We ran DFT (LDA) on ordered In0.75Ga0.25Te0.75Se0.25 (Immm) (+1.6% strain applied along the [100] axis) and found that its mean density of states in a window of roughly ±0.2 eV centred on EF is 0.427 states/eV per atom. When WMo2ReS8 (P-6m2) is calculated with optB88-vdW, the volume per atom is 18.4 Å^3/atom. When ordered MoSe0.5Te1.5 (P3m1) (-1.6% strain applied along the [0001] axis) is calculated with GW (G0W0@PBEsol), the calculated energy band gap is 0.83 eV. When PdRu3Ge4 (Pm) is calculated with DFT (PBEsol), the crystal density is 9.842 g/cc, the mean nearest-neighbor separation is 2.474 angstrom, the a is 5.880 angstrom, the lattice parameter b is 3.097 angstrom, the cell length c is 6.486 angstrom and the conventional unit-cell parameter β is 90.47 deg. When rock-salt BaSe is calculated with DFT (PBEsol), the calculated lowest direct bandgap is 2.026 eV. In the lab, it shows a smallest direct gap of 3.66 eV (NaCl type, single crystal, 2 K, direct gap at X point). We ran DFT (PBEsol) on Ti3NbCo8 (R3m) (under biaxial strain of -1.5% in the (11-20) plane) (remark: doubtful) and found that its mean nearest-neighbor separation is 2.419 angstrom, its minimum distance from Nb to its nearest neighbors is 2.687 angstrom and its maximum first-shell Nb–neighbour separation r_max is 2.878 angstrom. When PbF2 (P41212) is calculated with DFT (PBEsol) (remark: doubtful), the hole effective mass (harmonic mean over directions) is 2.946 m_e. When Sn3N4 (P31c) is calculated with GLLB-SC, the calculated energy band gap is 1.43 eV. In experiments on Sn3N4 (γ, spinel, Fd-3m), the band gap is 1.6 eV (direct, approximate). We ran HSE06@PBE on cubic Cs3Sb (+2.4% strain applied along the [110] axis) and found that its calculated lowest direct bandgap is 1.778 eV. Measurements on unstrained Cs3Sb (alloy, Fd-3m) find a band gap of 1.6 eV (300 K). When In3GaO6 (R3) (+1.2% biaxial strain in the (0001) plane) is calculated with DFT (PBE), the calculated lowest direct bandgap is 1.193 eV. We ran rev-vdW-DF2 on WSn3S3Se5 (P3m1) and found that its volume per atom is 23.6 Å^3/atom. We ran DFT (PBE) on an ultrathin sheet of PtO2 and found that its average in-plane Young's modulus of the sheet is 132.3 N/m. When Mg3Se2Te (P3m1) (+1.5% biaxial strain in the (0001) plane) is calculated with DFT (PBEsol), the energy relative to the unstrained structure is 2.371 meV per atom and the average in-plane stress (σxx + σyy)/2 (tensile > 0) is 0.942 GPa. When Mo3ReS5Se3 (Pm) (uniaxial [010] strain of +2%, laterally clamped) is calculated with GFN1-xTB (tight binding) (remark: doubtful: it relaxed to a cell whose proportions differ from the given one's by over 8%), the calculated energy band gap is 0.00 eV. We ran LDA+SOC on Ca7La (P-6m2) (under biaxial strain of -2% in the (0001) plane) and found that its mean density of states in a window of roughly ±0.2 eV centred on EF is 1.566 states/eV per atom. We ran DFT (PBEsol) on RhNiAl2 (P4/mmm) (-1.2% uniaxial strain along [001]) and found that its mean density of states in a window of roughly ±0.2 eV centred on EF is 0.436 states/eV per atom, its Fermi velocity averaged over the Fermi surface is 4.410 10⁵ m/s, its energy relative to the unstrained structure is 0.884 meV per atom and its uniaxial stress (+ tensile, − compressive) is -1.245 GPa. When CdMnTe2 (P3m1) is calculated with HSE03 (remark: not the ground state), the net magnetic moment μ is 1.25 Bohr magnetons per atom. When KSnS2 (R-3m) (+3% strain applied along the [0001] axis) is calculated with DFT (PBE), the mean density of states in a window of roughly ±0.2 eV centred on EF is 0.716 states/eV per atom, the Fermi velocity averaged over the Fermi surface is 2.514 10⁵ m/s, the energy relative to the unstrained structure is 3.689 meV per atom and the uniaxial stress (+ tensile, − compressive) is 1.526 GPa. When AlGa7PAs7 (Cm) is calculated with PBE+D4, the hole effective mass (harmonic mean over directions) is 0.119 m_e. We ran HSE06@PBE on MgCdHgTe3 (P3m1) and found that its calculated lowest direct bandgap is 1.092 eV. When ordered NiGe0.5Si0.5 (Pmc21) (under biaxial strain of -3% in the (001) plane) is calculated with PBE+rVV10L, the mean density of states in a window of roughly ±0.2 eV centred on EF is 0.275 states/eV per atom, the energy relative to the unstrained structure is 12.61 meV per atom and the average in-plane stress (σxx + σyy)/2 (tensile > 0) is -5.469 GPa. When an ultrathin sheet of GeSe is calculated with HSE03, the VBM depth below vacuum is 4.42 eV. We ran DFT (PBE) on ordered CuCd0.5Zn0.5O2 (Cm) and found that its largest atomic spin magnetic moment is 0.393 Bohr magnetons. We ran DFT (PBEsol) on Ge2SiN4 (P21/m) (-2.4% biaxial strain parallel to (010), zero out-of-plane strain) and found that its calculated energy band gap is 2.97 eV. When W3Nb3PtAg (Pmmm) is calculated with DFT (r2SCAN), the crystal density is 14.11 g/cc, the mean nearest-neighbor separation is 2.775 angstrom, the a is 3.402 angstrom, the lattice parameter b is 4.438 angstrom, the cell length c is 8.834 angstrom and the average nearest-neighbor distance at the 12-coordinate Nb site is 2.909 angstrom. We ran r2SCAN+D3(BJ)+SOC on ScB5P6 (Amm2) and found that its mean density of states in a window of roughly ±0.4 eV centred on EF is 0.189 states/eV per atom. We ran DFT (PBE) on Cu2Te (Imm2) and found that its crystal density is 6.548 g/cc, its mean nearest-neighbor separation is 2.525 angstrom, its a is 4.341 angstrom, its lattice parameter b is 6.718 angstrom and its smallest separation between any copper atom and another atom is 2.519 angstrom. In the lab, Cu2Te (hexagonal, P6/mmm) shows a density of 7.27 g/cm³. When AgAlO2 (I4mm) (at p = 8 GPa) is calculated with r2SCAN+rVV10, the mean density of states in a window of roughly ±0.2 eV centred on EF is 0.188 states/eV per atom and the Fermi velocity averaged over the Fermi surface is 3.275 10⁵ m/s. We ran PBE+D3(BJ) on RuBr3 (P63/mcm) and found that its volume per atom is 25.9 Å^3/atom. Experiment gives RuBr3 (P63/mcm) a volume of 26.69 Å³/atom (293 K, diffraction). When ordered In0.1Ga0.1Al0.8Sb (Cm) is calculated with PET-MAD-S 1.6 (machine-learned potential) (remark: without LO-TO splitting), the highest phonon wavenumber at q = 0 (without LO–TO splitting) is 325 cm⁻¹. We ran optB88-vdW on Mo2NbCN2 (P3m1) (remark: doubtful: it includes the strain energy of another functional's geometry) and found that its formation enthalpy is -0.65 eV/atom. We ran vdW-DF-cx on ReSSe (P-3m1) (on the lattice of WSSe) and found that its calculated energy band gap is 0.00 eV. When unstrained ReSSe (alloy, P-1) is measured, the optical gap is 1.39 eV (exciton peak in optical absorption).